Calculated properties

| compound | symmetry | system | experiment | method | result |
|---|---|---|---|---|---|
| In4SnSe4 | I-4, No. 82 | - | In4SnSe4 (Pa-3): band gap 1.6 eV (powder, diffuse reflectance UV-visible spectroscopy) | HSE06 with spin-orbit coupling | calculated Eg 1.17 eV |
| Ba4Sc3TcO12 | Im-3m, No. 229 | ion: H, by: interstitial, directions: 3 | - | a search for hops corrected in HSE06 (with a learned potential, which alone relaxed some or all structures) | HSE06-calculated migration energy Em for 3D diffusion of H_i 0.19 eV |
| CdBe4Te5 | Imm2 | - | - | r²SCAN+rVV10 | crystal density 5.34 g/cm^3; ΔE vs. competing phases 31 meV/atom; cohesive energy per atom 3.38 eV atom⁻¹ |
| V2Mo2C3 | C2/m, No. 12 | - | - | DFT (r2SCAN) | E_f -0.35 eV atom⁻¹ |
| Li4Hg16Zn13Mn2Se32 | Cmm2, No. 35 | hydrogen at an interstitial site | - | r²SCAN+rVV10 | binding energy of an extra hydrogen atom to the host lattice -0.51 eV; change in cell volume induced by one extra hydrogen atom -7.8 Å^3; change in total magnetic moment of the cell on adding one H atom 0.00 μ_B |
| ScNbSi | P4/nmm, No. 129 | - | - | DFT (r2SCAN) | E_f -0.69 eV atom⁻¹ |
| ordered Na0.5Li0.5InTe2 | R-3m, No. 166 | - | - | hybrid DFT (HSE06) | calculated lowest direct bandgap 0.71 eV; calculated band gap including spin-orbit coupling 0.22 eV |
| K2MgP2S6 | P21/c, No. 14 | - | - | DFT (r2SCAN) | electronic dielectric permittivity εel (r2SCAN meta-GGA) 3.92 |